Ba2TiPbO6 (space group P4/mmm, #123), at 10 GPa; PW91; calculated smallest direct gap: 0.570 eV
ordered Zr0.5Ti0.5O2 (space group I-4m2, #119); r²SCAN; calculated smallest direct gap: 3.027 eV [experiment: Zr0.5Ti0.5O2 (alloy, Pbcn): band gap = 3.65 eV (diffuse reflectance at room temperature)]
ordered Al0.75Ga0.25P (space group P-43m, #215), biaxial ε_∥ = -0.8%, (111) plane; GW (G0W0@PBEsol); calculated smallest direct gap: 2.148 eV
GaTaC2 (space group P6_3mc, #186); r2SCAN+rVV10; calculated smallest direct gap: 1.487 eV